First-principles data

DFT (PBE) gives olivine-type ZnTm2S4 a cell volume per atom of 23.4 Å³/atom. Measurements on it find a volume of 23.21 Å³/atom (diffraction).

BEEF-vdW predicts that NGO (NdGaO3) in Pnma, #62 has a cell volume per atom of 12.1 Å³/atom. As measured, NdGaO3 (Pnma) has a volume of 11.44 Å³/atom (diffraction).

revPBE+D3 predicts that intermetallic CeCoIn5 in P4/mmm, #123 has a cell volume per atom of 22.1 Å³/atom. Experimentally, CeCoIn5 (P4/mmm) has a volume of 22.80 Å³/atom (diffraction).

AM05 gives delafossite palladium cobalt oxide a cell volume per atom of 10.1 Å³/atom.